DFT results

GGA-PBEsol gives SnZnTe2 (R-3m) a second-order elastic constant C13 of 42.81 GPa, a second-order elastic constant C33 of 76.43 GPa and a second-order elastic constant C44 of 30.14 GPa.
rev-vdW-DF2 gives α-germanium(II) selenide ((100) biaxial strain, ε = -3%) a cell length a of 11.16 Å, a b lattice parameter of 3.781 Å, a lattice constant c of 4.241 Å, a density ρ of 5.626 g/cm³, a mean distance to the closest neighbouring atom of 2.584 Å and a minimum first-shell coordination distance d_min of Ge of 2.584 Å. In the lab, GeSe (Pnma) shows a = 10.818, b = 3.833, c = 4.388 Å (powder XRD, on the paper's own axes). In the lab, unstrained GeSe (Pnma) shows a density of 5.6 g/cm³.
GGA-PBE predicts that ScAlN2 (P4/mmm) ((110) biaxial strain, ε = -1%) has an atomic volume of 10 A^3/atom.
GGA-PBE gives RuFe2Ni (P4/mmm) (15 GPa) a relative volume change of -8.242 %.
r²SCAN gives 14H-carborundum (P3m1) (+1.6% [1-100] uniaxial strain) an electron effective mass of 0.45 m0. In the lab, unstrained SiC (α, P63mc) shows an electron mass of 0.6 m_e (averaged effective mass).
B3LYP gives Si (C2/m) a calculated electronic band gap of 1.4 eV. When Si (Fd-3m) is measured, the band gap is 1.1 eV (bulk).
GFN1-xTB (tight binding) predicts that a nanosheet of niobium(IV) selenide (NbSe2) (+1.5% in-plane uniaxial strain perpendicular to the shortest lattice vector, other dimensions fixed) has an electronic density of states near the Fermi level (within about 0.2 eV) of 1.597 states/eV per atom, a ΔE vs. the undeformed cell of 0.933 meV atom⁻¹ and a 2D uniaxial stress σ (positive in tension) of 0.557 N/m.
GGA-PBE predicts that W2Mo2S3Te5 (Pm) (remark: doubtful: the gap is so narrow that the bands may be crossed or inverted) has a calculated electronic band gap of 0.1 eV.
r²SCAN predicts that SrAl2HfO6 (R32) has an atomic volume of 10 A^3/atom.
GGA-PBEsol predicts that Cu3S2Se (P-6m2) (+2.4% [0001] uniaxial strain) (remark: doubtful) has a uniaxial stress (tension positive) of 3.620 GPa.
LDA gives Li2CrSe2 (P-4m2) an electronic density of states near the Fermi level (within about 0.2 eV) of 0.398 states/eV per atom, a spin polarisation of the electronic states near the Fermi level of 98.45 % and a largest local magnetic moment (spin contribution) of 3.243 Bohr magnetons.
GGA-PBE gives Ca2AgAuP2 (P-6m2) (cell parameters taken from Sr2AgAuP2) a mean distance to the closest neighbouring atom of 2.793 Å and an average distance from the Ca site to its 12 nearest neighbors of 3.308 Å.
AM05 gives Y2ScAlO6 (P-6m2) an atomic volume of 13 A^3/atom.
PET-OMat-S+D3(BJ) (machine-learned potential) predicts that aluminum trihydride (AlH3) (Pnnm) ((010) biaxial strain, ε = -4.5%) has a ΔE vs. the undeformed cell of 12.23 meV atom⁻¹ and a half-trace of the in-plane stress tensor (compression negative) of -4.819 GPa.
PBE+D3(BJ) gives monoclinic indium(II) selenide ((001) biaxial strain, ε = +3.6%) (remark: doubtful: the gap is so narrow that the bands may be crossed or inverted) a calculated electronic band gap of 0.0 eV. Experiment gives unstrained InSe (ε and β) a band gap of 1.25 eV (298 K, direct, approximate).
GGA-PBE predicts that LiMg14Ti (Amm2) has a magnetic moment per atom of 0.0 μ_B/atom.
GGA-PBEsol gives D023 HfAl3 (I4/mmm) (remark: doubtful: it includes the strain energy of another functional's geometry) a formation energy of -0.4 eV/atom. Experiment gives it a formation enthalpy of -148 kJ/mol (give or take 0.021, at 300 K, by direct drop calorimetry).
PBE+U gives EuSmPt2Ge2 (Pmmn) a formation energy of -1.0 eV/atom.
SCAN gives CaZn2P2 (P-3m1) ((0001) biaxial strain, ε = +1%) an electron effective mass of 0.33 m0.
GGA-PBE predicts that Nb2CN (P4/mmm) has a lowest Γ-point phonon frequency excluding acoustic modes (imaginary reported as negative) of 154.2 cm^-1.
vdW-DF-cx predicts that MgZnO2 (P4/mmm) ((001) biaxial strain, ε = +1.5%) has a lowest Γ-point phonon frequency excluding acoustic modes (imaginary reported as negative) of 184.0 cm^-1.
revPBE gives Al5PAs3Sb (Cm) a calculated minimum direct band gap of 1.190 eV.
GGA-PBEsol gives SrPbTiSnO6 (Pmmm) an atomic volume of 13 A^3/atom.
GGA-PBEsol predicts that GeSb2Se4 (R-3m) (remark: doubtful: it includes the strain energy of another functional's geometry) has an energy relative to the I-4m2 phase of 87.33 meV atom⁻¹.
GGA-PBE predicts that SnSi3O8 (Immm) (-3% biaxial strain in the (001) plane) has an electron effective mass of 0.38 m0.
HSE predicts that SnGeO4 (P-3m1) ((0001) biaxial strain, ε = +2%) has a calculated minimum direct band gap of 2.527 eV.
SevenNet-l3i5 (machine-learned potential) gives fcc metallic silver an atomic volume of 18 A^3/atom. Measurements on Ag (Fm-3m) find a volume of 17.06 Å³/atom (diffraction).
GGA-PBE predicts that Al5InN6 (P2/m) has a calculated minimum direct band gap of 3.634 eV.
SevenNet-0 (machine-learned potential) gives Cs2GeI6 (Fm-3m) (-1.2% [110] uniaxial strain) (remark: without LO-TO splitting) a top zone-centre optical mode of 130 cm^-1.
PET-OMat-S (machine-learned potential) gives ZnCd3Te4 (P-43m) an atomic volume of 35 A^3/atom.
SevenNet-l3i5 (machine-learned potential) gives CoFePd3Ni3 (P-4m2) a VRH shear modulus G of 57.44 GPa, an isotropic Young's modulus in the Voigt–Reuss–Hill (VRH) scheme of 150.0 GPa, a second-order elastic constant C11 of 182.9 GPa, a second-order elastic constant C12 of 93.17 GPa, a second-order elastic constant C13 of 108.7 GPa and a second-order elastic constant C33 of 168.9 GPa.
GGA-PBE gives Sr2HfZrO6 (Fm-3m) an atomic volume of 14 A^3/atom.